Computed values

alpha-LiAlO2, pressure: 12 GPa by LDA (VWN) → harmonic average of the effective mass of holes over crystal directions 1.681 m₀
ZrMoN2 (space group P-3m1) by r²SCAN+D3(BJ) (remark: doubtful) → DOS near EF (about ±0.2 eV) 0.304 states/eV per atom
Ga4P3N (space group P-43m) by SevenNet-l3i5 (machine-learned potential) → K0 86 GPa
TlNaCl2 (space group P4/mmm) by PBEsol → harmonic average of the effective mass of holes over crystal directions 0.949 m₀
LiNbO3-type ZnGeO3 (space group R3c), under biaxial strain of +2% in the (0001) plane by WC → calculated electronic band gap 1.44 eV
Mo3FeN4 (space group P2/m), -3% uniaxial strain along [010] by PBE → DOS near EF (about ±0.2 eV) 0.589 states/eV per atom, spin polarization near the Fermi level -2.67 %, largest local magnetic moment (spin contribution) 2.652 μB, elastic strain energy 11.88 meV atom⁻¹, uniaxial stress (tension positive) -12.84 GPa
CsAuCuI3 (space group Ama2) by PBE → frequency of the lowest Γ-point optical mode (negative values denote imaginary frequencies) -41.27 cm-1
Hf2Ge (space group I4/mcm) by PBE → DOS near EF (about ±0.2 eV) 0.396 states/eV per atom
VWN2 (space group Pmn21), +4.5% biaxial strain in the (001) plane by PBEsol → mean atomic volume 11.5 A^3/atom
SrCd (space group R-3m) by PBEsol → mean atomic volume 37.2 A^3/atom [expt.: SrCd (Pm-3m): volume 32.07 Å³/atom (diffraction)]
low cristobalite (SiO2) by PBE+D3(BJ) → GH 40.86 GPa, E_VRH 82.02 GPa, ΔE relative to P3221 18.67 meV atom⁻¹, Poisson's ratio (Voigt–Reuss–Hill average) 0.004, polycrystalline P-wave velocity 5.661 km/s [expt.: shear modulus 39.1 GPa (Hill average of Brillouin-scattering elastic constants), Young's modulus 65.2 GPa (single crystal, Brillouin scattering), Poisson's ratio -0.166 (low cristobalite); SiO2 (quartz, P3121): longitudinal speed of sound 6.06 km/s (isotropic polycrystalline average)]
YAlO3 (space group R-3c), +3% equibiaxial strain in (0001), other strain components zero by PBE (remark: without LO-TO splitting) → highest phonon wavenumber at q = 0 (without LO–TO splitting) 670 cm-1
Ti2Si3C5 (space group P3m1), pressure: 20 GPa by PBEsol → cell length a 3.079 Å, lattice constant c 12.64 Å, volumetric mass density 3.840 g/cm³, ⟨dNN⟩ 1.867 Å, shortest Si–neighbor distance in the first coordination shell 1.813 Å, first-shell Si bond distance (max.) 1.871 Å
CrOsO6 (space group P4/mbm), under biaxial strain of +1% in the (001) plane by r2SCAN (remark: doubtful) → shortest O–neighbor distance in the first coordination shell 1.816 Å, first-shell O bond distance (max.) 1.871 Å
ScNbO4 (space group P-4m2) by HSE06 → calculated electronic band gap 3.24 eV [expt.: ScNbO4 (monoclinic wolframite-type, P2/c): band gap 4.8 eV (powder, UV-vis diffuse reflectance)]
InGaAlP3 (space group Cm), +0.5% [010] uniaxial strain by PBE0@PBE → calculated electronic band gap 2.87 eV
Co2Pt3Ni3 (space group Pmmm) by MACE-MPA-0 (machine-learned potential) → mean atomic volume 12.9 A^3/atom
CrS2 (space group R-3m) by LDA (remark: doubtful) → mean atomic volume 16.4 A^3/atom
MgZnO2 (space group P4/mmm), +1% [100] uniaxial strain by LDA → mean atomic volume 9.3 A^3/atom
half-Heusler TaFeSb, -3% [110] uniaxial strain by GLLB-SC (remark: doubtful) → me* 0.37 m₀
GeSiO4 (space group Cmmm), [001], [100] shear strain component = +1.12% by r2SCAN → elastic strain energy 0.772 meV atom⁻¹, shearing stress (τ) 2.593 GPa
KScTi2O6 (space group I-42m) by MACE-MPA-0+D3(BJ) (machine-learned potential) → E_f -3.08 eV atom⁻¹
InBSb2 (space group P-4m2), under biaxial strain of +2% in the (001) plane by PBE → mean atomic volume 27.1 A^3/atom
MoZrS4, sheet by PBEsol → work function φ 6.15 eV
Mn2PF (space group R-3m) by LDA (remark: not the ground state) → magnetization M 1.70 μ_B/atom
HfZr4O10 (space group R-3m), pressure: 9 GPa by PBE → mean atomic volume 10.7 A^3/atom
K2TaBiO6 (space group Pm), constrained to the K2TaNbO6 lattice by PBEsol → ⟨dNN⟩ 2.131 Å, mean bond length between the Bi site and its 6 nearest neighbours 2.017 Å
Cu7Ni (space group Fm-3m) by PBE → DOS near EF (about ±0.2 eV) 0.318 states/eV per atom
InGaTe2, sheet by SevenNet-l3i5 (machine-learned potential) → mean in-plane stiffness (2D Young's modulus) 34.92 N/m
HfTa2Nb2C5 (space group Cm), under biaxial strain of +1.6% in the (001) plane by PBEsol → DOS near EF (about ±0.2 eV) 0.323 states/eV per atom, mean in-plane stress (negative in compression) 10.49 GPa
famatinite Cu3SbS4, under biaxial strain of +2% in the (001) plane by LDA → DOS near EF (about ±0.2 eV) 0.231 states/eV per atom
LiO4Br, 2D form, constrained to the LiO4I lattice by PBEsol → valence band maximum below the vacuum level 8.23 eV